Calculated properties

ordered Mg0.5Hg0.5Te (space group R3m) was studied in HSEsol, where its calculated minimum vertical gap between the valence and conduction bands equals 0.98 eV, its calculated Eg (with SOC) equals 0.69 eV, its crystallographic density Dx equals 5.95 g/cm3 and its decomposition energy (negative if stable) equals 9 meV/atom. Within r2SCAN, Tm5Ti3N8 (space group R-3m) is found to have a formation energy from the elements of -1.96 eV/atom. Within r2SCAN+rVV10, BaBi3O6 (space group R-3) is found to have a mean atomic volume of 16.7 Å³ per atom. Within derived from AMSET without the carriers' screening of phonons (r2SCAN's bands fitted to HSE06's, with spin-orbit coupling), and from the phonons' Boltzmann equation (r2SCAN+rVV10), CsLaTe2 (space group R-3m) is found to have a peak p-type ZT at 600 K with the lattice thermal conductivity scaled from 300 K of 0.125. LiTiPd6 (space group Fm-3m) was studied in r2SCAN, where its formation energy from the elements equals -0.44 eV/atom. Within r2SCAN, Co13Ir2(1-21) surface (space group P-1) is found to have a surface energy per unit area of 2.28 J m-2. Within r2SCAN+rVV10, Li5PSe4Cl2(010) surface (space group Amm2) is found to have an ionization potential of 5.97 eV. Within Meep, on r2SCAN with the gap of HSE06, YZr4O9 (space group P1) is found to have a WGP extinction ratio at 248 nm of 0.9 dB and a 248 nm transmittance as a wire-grid polarizer of 97 %. Within r2SCAN, BaCuO2 (space group P4/mmm) is found to have a bulk modulus B of 112 GPa. Experiment gives BaCuO2 (Im-3m) a bulk modulus of 114 GPa. BaCuSiTe3 (space group Pc) was studied in DD-r2SCANH with spin-orbit coupling, where its minimum direct energy gap less the fundamental gap with the dielectric-dependent hybrid DD-r²SCANH equals 0.10 eV. Within r2SCAN+rVV10, K2GdCl5 (space group Pnma) (remark: the magnetic order is undecided) is found to have a net spin moment of 0.88 Bohr magnetons per atom. Within Meep, on r2SCAN, Fe5Co4 (space group I4/mmm) is found to have a WGP extinction ratio at 248 nm of 19.9 dB and a 248 nm transmittance as a wire-grid polarizer of 50 %. Ba2ZnN2 (space group I4/mmm) was studied in strained cells' levels (r2SCAN, without spin-orbit coupling), where its electron deformation potential equals 3.8 eV. inverse spinel nickel ferrite(001) surface (space group Imma) was studied in r2SCAN (remark: may be polar), where its surface energy per unit area equals 1.52 J m-2. Within derived from AMSET without the carriers' screening of phonons (r2SCAN's bands fitted to HSE06's, with spin-orbit coupling), and from the phonons' Boltzmann equation (r2SCAN+rVV10), CuGa5Te8 (space group P-42m) is found to have a peak p-type ZT at 600 K with the lattice thermal conductivity scaled from 300 K of 0.339. Ti2SnO6 (space group Pbcn) was studied in r2SCAN, where its mean atomic volume equals 10.7 Å³ per atom. β-lead(II) oxide (space group Pbcm) was studied in HSE06+D3, where its mean atomic volume equals 18.5 Å³ per atom. As measured, it has a volume of 19.30 Å³/atom (diffraction). Within r2SCAN, RbNbO(P2O7) (space group P21/c) is found to have a calculated bandgap energy of 3.90 eV. Within r2SCAN, L21 Fe2TiAl is found to have a crystallographic density Dx of 6.39 g/cm3, a decomposition energy (negative if stable) of 44 meV/atom and a total DOS at the Fermi energy of 0.78 per eV per atom. CaAgPO4 (space group Cmcm) was studied in r2SCAN, where its formation energy from the elements equals -2.40 eV/atom. Within an optimally tuned hybrid (PBE-based, with a spin-orbit correction), Ga3AlN4 (space group Pm) is found to have a calculated Eg^dir − Eg (optimally tuned hybrid) of 0.00 eV. Sr2Sn (space group Pnma) was studied in r2SCAN, where its bulk modulus B equals 27 GPa. Within r2SCAN+rVV10, Sn(SeO4)2 (tin(IV) selenate) (space group C2/c) is found to have a mean atomic volume of 14.2 Å³ per atom. In2AlP3 (space group Imm2) was studied in r2SCANh, where its formation energy from the elements equals -0.52 eV/atom.